Calculated properties

compound & symmetry & theory & calculated band gap [eV] & measured \\
\hline
LiO3 & #43 & r2SCAN meta-GGA & 1.32 & - \\
TlNO2 & #38 & HSE06 hybrid DFT & 2.17 & - \\
BAsTe3 & #161 & r2SCAN+rVV10 & 0.97 & - \\
NaCuZrS3 & #63 & HSE06 hybrid DFT & 1.47 & band gap 1.4 eV (powder, diffuse reflectance) \\